{"compound": "WPt9In2", "space_group": "P4/mmm", "method": "HSE06 hybrid DFT", "density of states within about 0.4 eV of the Fermi energy [states/eV per atom]": 0.347}
{"compound": "Zn₂HgTe₃", "space_group": "Cc, #9", "system": "(010) surface plane, film 19.8 angstroms in thickness", "method": "HSE06 hybrid DFT", "surface energy γ [J/m²]": 0.20}
{"compound": "Fe₄ZrP₂", "space_group": "P4₂/mnm, #136", "system": "V_P[0], 28-atom supercell", "method": "PBEsol+DMFT", "largest lasting magnetic moment of any d shell in the paramagnetic regime [μB]": 1.559, "maximum equal-time d-shell moment [μB]": 2.249}
{"compound": "PbPdF₆", "space_group": "R3̄m, #166", "system": "(112̄0) surface plane, film 11.0 angstroms in thickness", "method": "HSE12s", "computed band-gap energy [eV]": 3.59}
{"compound": "tantalum phosphide (TaP)", "space_group": "I4₁md, #109", "system": "(100) surface plane, film 5.0 angstroms in thickness", "method": "DFT (PBEsol)", "surface energy γ [J/m²]": 3.09}
{"compound": "GaBNP", "space_group": "C2/m, #12", "system": "two-dimensional (2D) nanosheet, layer count 1", "method": "DFT-LDA", "remark": "doubtful: it includes the strain energy of another functional's geometry", "formation enthalpy [eV atom⁻¹]": -0.36}
{"compound": "InCuRhNb", "space_group": "F4̄3m, #216", "system": "vanadium-for-niobium substitution, 1 in every 8 substituted", "method": "HSE06 hybrid DFT", "computed largest gap near EF [eV]": 0.272, "computed E_LUMO − E_HOMO [eV]": 0.272}
{"compound": "NbNa₃Se₄", "space_group": "I4̄3m, #217", "system": "V_Na[0], vs. pure elements, 32 atoms/cell", "method": "r²SCAN+D3(BJ)", "remark": "doubtful: it includes the strain energy of another functional's geometry", "defect formation energy [eV]": 3.08}
{"compound": "Ir₃Mg₂Sb", "system": "(101̄0)-oriented film, slab thickness of about 8 Å, indexed in the ordered cell, Mg atoms nearest the surface replaced with In", "method": "HSE06 hybrid DFT", "remark": "doubtful", "vacuum work function [eV]": 4.41}
{"compound": "SnTe₃", "space_group": "P4/nmm, #129", "system": "(100) surface plane, film 4.4 angstroms in thickness", "method": "r²SCAN+SOC", "remark": "doubtful: it includes the strain energy of another functional's geometry", "surface energy γ [J/m²]": 0.23}
{"compound": "ordered In₀.₁₂₅Ga₀.₂₅Al₀.₆₂₅N", "space_group": "P3m1, #156", "system": "V_N[0] (site 7 of 8), 64-atom supercell", "method": "HSE06 hybrid DFT", "computed largest gap near EF [eV]": 1.555, "computed E_LUMO − E_HOMO [eV]": 0.000, "net magnetic moment of the simulation cell (spin only) [μB]": 1, "maximum atom-resolved spin moment [μB]": 0.055}
{"compound": "Ru₂SrO₆", "space_group": "P3̄1m, #162", "system": "Y_Ru, 16.7% Y-doped", "method": "OFR2", "remark": "doubtful: the moment doesn't fit the electron count, so bands are partly filled on this k-mesh", "computed largest gap near EF [eV]": 0.342, "computed E_LUMO − E_HOMO [eV]": 0.000, "lab value": "undoped Ru2SrO6 (P-31m): band gap 0.4 eV (single crystal, 10 K, Ru L3 RIXS)"}
{"compound": "Mg6Ag2Ga", "space_group": "P-3m1", "system": "neutral Ga-on-Ag antisite, 36-atom cell", "method": "r2SCAN meta-GGA", "density of states within about 0.4 eV of the Fermi energy [states/eV per atom]": 0.290}
{"compound": "Al₂V₅C₃", "space_group": "R3̄m, #166", "system": "Vac_Al[0], 40-atom supercell", "method": "DFT (PBEsol)", "density of states within about 0.4 eV of the Fermi energy [states/eV per atom]": 0.568}
{"compound": "beta-Li3TaO4", "space_group": "C2/c", "method": "B1WC", "computed largest gap near EF [eV]": 5.968, "computed E_LUMO − E_HOMO [eV]": 5.968, "lab value": "smallest direct gap 4.85 eV (diffuse reflectance)"}
{"compound": "Co₂Rh", "space_group": "Fd3̄m, #227", "system": "V_Rh[0], 24-atom supercell", "method": "optPBE-vdW", "density of states within about 0.4 eV of the Fermi energy [states/eV per atom]": 1.216, "spin polarisation of the electronic states near the Fermi level [%]": -62.22, "net magnetic moment of the simulation cell (spin only) [μB]": 35.05, "maximum atom-resolved spin moment [μB]": 1.823}
{"compound": "chalcopyrite AgGaSe2", "space_group": "I-42d", "system": "Te substituting for Se, 1 in 16", "method": "DFT-LDA", "remark": "doubtful: it includes the strain energy of another functional's geometry", "substitution energy [eV]": 0.52}
{"compound": "Nb₄N₅", "space_group": "I4/m, #87", "system": "(110) surface plane, film 19.3 angstroms in thickness", "method": "DFT (PBEsol)", "density of states within about 0.2 eV of the Fermi energy [states/eV per atom]": 0.226}
{"compound": "MoGeSi", "space_group": "P4/nmm, #129", "method": "DFT (PBEsol)", "volume [A^3/atom]": 14.8}
{"compound": "ordered Mg₁.₅Zn₀.₅Au", "space_group": "P4/mmm, #123", "method": "r²SCAN+SOC", "density of states within about 0.2 eV of the Fermi energy [states/eV per atom]": 0.266}
{"compound": "hexagonal LiO", "space_group": "P63/mmc", "system": "Ge substituting for Li (site 2 of 2), 1 in 16", "method": "DFT-LDA", "net magnetic moment of the simulation cell (spin only) [μB]": 3, "maximum atom-resolved spin moment [μB]": 0.288}
{"compound": "AgCd2AlSe4", "space_group": "I-42m", "system": "(100) surface, 6.0 Å film", "method": "HISS", "electron affinity χ [eV]": 4.22}
{"compound": "CrInScF₆", "space_group": "C2, #5", "method": "SevenNet-l3i5 (machine-learned potential)", "polycrystalline shear modulus in the Voigt-Reuss-Hill approximation [GPa]": 10.61, "Young's modulus E in the Hill approximation [GPa]": 28.19, "Poisson's ratio (Voigt–Reuss–Hill average)": 0.328, "aggregate compressional wave velocity VP [km s⁻¹]": 3.571, "aggregate shear-wave velocity VS [km s⁻¹]": 1.806, "Debye temperature derived from elastic moduli [K]": 228.0}
{"compound": "Rb2NaHgF6", "space_group": "I4/m", "method": "vdW-DF3-opt1", "density of states within about 0.4 eV of the Fermi energy [states/eV per atom]": 0.504}
{"compound": "FeCa₄O₅", "space_group": "I4/m, #87", "system": "(100) surface plane, film 14.7 angstroms in thickness", "method": "DFT (PBEsol)", "net magnetization [μ_B/atom]": 0.40}
{"compound": "Al₂ZnBa₂", "space_group": "Immm, #71", "system": "(010) surface plane, film 6.8 angstroms in thickness", "method": "EV93", "vacuum work function [eV]": 2.37}
{"compound": "LaPtPdIn", "space_group": "P-6m2", "system": "Au substituting for Pt, 1 in 8", "method": "DFT (PBEsol)", "density of states within about 0.4 eV of the Fermi energy [states/eV per atom]": 0.504}
{"compound": "In₃Ag₈", "space_group": "C2/m, #12", "system": "(110) surface plane, film 11.2 angstroms in thickness", "method": "PET-MAD-S 1.6 (machine-learned potential)", "surface energy γ [J/m²]": 0.91}
{"compound": "Cd₂Ge₂PBiAs₂", "space_group": "C2, #5", "method": "PET-OMat-S (machine-learned potential)", "aggregate shear-wave velocity VS [km s⁻¹]": 1.978, "Debye temperature derived from elastic moduli [K]": 217.2}
{"compound": "Sn₃ZrS₄Se₄", "space_group": "C2/m, #12", "system": "Sb_S (next to 3 Sn), 1 in every 8 substituted", "method": "r²SCAN+SOC", "remark": "doubtful: it includes the strain energy of another functional's geometry", "substitution energy [eV]": 1.12}
{"compound": "La₂BaO₂", "space_group": "I4/mmm, #139", "system": "(100) surface plane, film 8.3 angstroms in thickness", "method": "AM05", "vacuum work function [eV]": 0.69}
{"compound": "Ni₅Si₂", "space_group": "Cccm, #66", "system": "(110) surface plane, film 10.0 angstroms in thickness", "method": "r²SCAN-L", "remark": "doubtful: it includes the strain energy of another functional's geometry", "surface energy γ [J/m²]": 1.76}